Simulation summary

At the r2SCAN level, FeTa3S6 (space group P6_322, No. 182) shows a bulk elastic modulus of 88 GPa.
At the r2SCAN level, Ni7InAs2 (space group I4/mmm) shows a bulk elastic modulus of 171 GPa.
According to r2SCAN+rVV10, SrHfSb2 (space group R-3m) has a bulk elastic modulus of 59 GPa.
According to r2SCAN, Pb4Zr3TiO12 (space group Pm, No. 6) has a bulk elastic modulus of 126 GPa.
According to r2SCAN, GaAl4Sb5 (space group I-4) has a bulk elastic modulus of 55 GPa.
At the r2SCAN level, Ba3Pt4As4 (space group Immm, No. 71) shows a bulk elastic modulus of 82 GPa.
According to r2SCAN, Cu6SnWS8 (space group F-43m) has a bulk elastic modulus of 63 GPa.
According to r2SCAN, Y2Re3Ru (space group P6_3/mmc, No. 194) has a bulk elastic modulus of 202 GPa.
According to r2SCAN, BaLaBi (space group I4/mmm, No. 139) has a bulk elastic modulus of 31 GPa.
At the r2SCAN+rVV10 level, Cd4TeSe2S (space group I-42m) shows a bulk elastic modulus of 53 GPa.
According to r2SCAN+rVV10, CdAsP (space group I2_12_12_1, No. 24) has a bulk elastic modulus of 51 GPa.
According to r2SCAN+rVV10, KTlS3 (space group Cmc2_1, No. 36) has a bulk elastic modulus of 24 GPa.
At the r2SCAN level, Sc2Zr3C4 (space group C2/m) shows a bulk elastic modulus of 157 GPa.
According to r2SCAN+rVV10, Rb2S (space group Pnma, No. 62) has a bulk elastic modulus of 19 GPa.
According to r2SCAN, La2Co2Br (space group P-6m2, No. 187) has a bulk elastic modulus of 53 GPa.
According to r2SCAN, Y6C2N (space group C2/m, No. 12) has a bulk elastic modulus of 69 GPa.
According to r2SCAN+rVV10, TlAgSe (space group Pnma) has a bulk elastic modulus of 52 GPa.
According to r2SCAN, Mo3Pt2N (space group P4_132, No. 213) has a bulk elastic modulus of 318 GPa.
According to r2SCAN, InCrCl6 (space group C2, No. 5) has a bulk elastic modulus of 14 GPa.
According to r2SCAN, PbSn3O8 (space group Immm) has a bulk elastic modulus of 190 GPa.
According to r2SCAN+D4, BiS2 (space group C2/m, No. 12) has a bulk elastic modulus of 35 GPa. In experiments on BiS2 (C2/m), the bulk modulus is 35.5 GPa (monoclinic high-pressure phase, powder XRD in diamond anvil cell).
At the PBEsol level, TiVSnC (space group P6_3mc, No. 186) shows a bulk elastic modulus of 151 GPa.
At the r2SCAN level, CaPd5 (space group P6/mmm) shows a bulk elastic modulus of 129 GPa.
According to r2SCAN, Ca2BiVO6 (space group Cmc2_1, No. 36) has a bulk elastic modulus of 69 GPa.